Simulation summary

formula	symmetry	case	method	result	experimental value
tetragonal YbPO₄	No. 141	-	r2SCAN	volume 11.6 Å³ per atom	volume = 11.52 Å³/atom (diffraction)
defect chalcopyrite CdIn₂Te₄	-	based on the r²SCAN-rVV10 crystal structure	evGW0	calculated minimum direct band gap 1.96 eV	smallest direct gap = 1.25 eV
olivine-type BeAl₂O₄	-	-	PET-MAD, Reuss's bound at 300 K, on a structure that the potential relaxed and DFT didn't	bulk modulus K 211 GPa	bulk modulus = 240 GPa (single crystal, aggregate average of measured single-crystal elastic constants)
orthorhombic CsNbB₂O₆	No. 31	with r2SCAN cell and atomic positions	G₀W₀@r2SCAN, plus r2SCAN's shift by spin-orbit coupling	calculated minimum direct band gap 6.11 eV	-